Computed values

La3SbSe3 [Cc]
functional: r2SCAN+rVV10
magnetization M: 0.00 Bohr magnetons per atom

Ga1 O4 Ta1 [P-42c]
functional: r2SCAN+rVV10
calculated density: 5.09 g cm⁻³
E_coh: 6.22 eV per atom

2H-WSeS [P63mc]
functional: DD-r2SCANH with spin-orbit coupling
DD-r2SCANH minimum direct gap minus fundamental gap: 0.31 eV

Au1 O2 Sc1 [P63/mmc]
functional: DFT (PBE)
volume per atom: 14.1 A^3/atom

Br3 Cs1 Nb1 [P63/mmc], u: 3.7, double counting: following, kelvin: 600
functional: PBEsol+DMFT at 600 K with U = 3.7 eV
DMFT magnetic-ion character of the band-edge states (lesser of the two edge values, 0 if there is no gap or a broad band defines it): 0.0 %

cubic double perovskite Sr2CrRuO6
functional: r2SCAN+rVV10
maximum local moment m_max: 2.12 Bohr magnetons
net magnetization: 0.00 T
E(lowest non-FM order) − E(FM): -340 meV per magnetic atom

Hf2 K1 Lu1 O6 [P-3m1]
functional: DFT (PBE)
calculated band-gap energy: 3.96 eV

Al1 As2 In3 P2 [Pmc21], gap: HSE06, wavelength: 589, thickness: 500
functional: an independent-particle absorption spectrum (r2SCAN+rVV10, shifted to HSE06's gap)
calculated energy of the absorption threshold above the fundamental gap: 0.10 eV
spread in the absorption edge across light polarizations: 0.18 eV
α at λ = 589 nm: 3.79 per μm
theoretical maximum solar cell efficiency for a film 500 nm thick: 27.4 %
index of refraction at 589 nm: 3.44
Δn at 589 nm: 0.053

F10 O4 W3 [P1]
functional: r2SCAN+D4
calculated density: 5.42 g cm⁻³
energy relative to the most stable decomposition products: 68 meV/atom

C1 N1 Na1 O1 [Pnma]
functional: DFT (PBE)
heat of formation: -0.93 eV per atom

TlPH2 [Cmcm], no spin
functional: r2SCAN meta-GGA
calculated density: 5.06 g cm⁻³
E_coh: 2.45 eV per atom

Mg1 O6 V2 [C2/c]
functional: DFT (PBEsol)
volume per atom: 13.6 A^3/atom
experiment: Mg1 O6 V2 (C2/m): volume 11.28 Å³/atom (diffraction)

Ge1 Pd1 S1 [Cc]
functional: r2SCAN+rVV10
volume per atom: 18.2 A^3/atom

Ba1 Te2 Tl2 [R-3m]
functional: optB88-vdW
volume per atom: 39.4 A^3/atom

anti-CdCl2-type Cs2O [R-3m]
functional: an optimally tuned hybrid with spin-orbit coupling
calculated band-gap energy: 2.63 eV
experiment: band gap 2.0 eV (n-type)

Br6 I6 La2 Sr3 [P6/m]
functional: r2SCAN+rVV10
calculated lowest direct bandgap: 2.80 eV